ordered Hf0.5Zr0.5Co2 (P-3m1); MACE-MPA-0 (machine-learned potential); elastic constant C44 39.05 GPa; Voigt-Reuss-Hill Poisson ratio ν_VRH 0.376; polycrystalline longitudinal sound velocity 4.706 km/s; speed of sound (shear waves, polycrystal) 2.100 km/s; elastic-constant Debye temperature TD 294.1 K
ordered MgHf0.5Zr0.5Sb2 (P2/m); r²SCAN; volume 25.6 A^3/atom
SiH2Br2 (C2/c); DFT-LDA; calculated bandgap energy 4.23 eV
Pb3O4 (Pbam), at 6 GPa; SevenNet-l3i5 (machine-learned potential); volume 15.9 A^3/atom [experiment: Pb3O4 (P42/mbc) at ambient pressure: volume = 18.20 Å³/atom (293 K, diffraction)]
CdAu5P (P4/mmm); r²SCAN; volume 18.2 A^3/atom
rock salt titanium carbide, +0.5% uniaxial strain parallel to [110]; GFN1-xTB (tight binding); energy relative to the unstrained structure 0.291 meV per atom; axial stress under uniaxial loading (tensile positive) 1.764 GPa
WCr10 (C2/m), +1% biaxial strain in the (010) plane; r²SCAN; volume 12.0 A^3/atom
ordered Hg0.4Zn0.6Se (R3m); SevenNet-0 (machine-learned potential); enthalpy of formation -0.49 eV per atom
Cs3NbO2S2 (Imm2); r²SCAN; CBM effective mass 0.64 mₑ
Ta2MoGe2Si4 (C2); mBEEF (remark: doubtful: it includes the strain energy of another functional's geometry); enthalpy of formation -0.27 eV per atom
Hf2ZrSnS8 (P-1), ordered C2/m structure; r²SCAN+D3(BJ); cell parameter a 3.640 Å; cell parameter along the b axis 6.956 Å; c lattice constant 11.28 Å; density 5.032 g cm⁻³; average nearest-neighbor distance ⟨dNN⟩ 2.536 Å
Ca2SrCuO4 (Cmmm); TPSS; DOS within ~0.2 eV of EF 0.090 states/eV per atom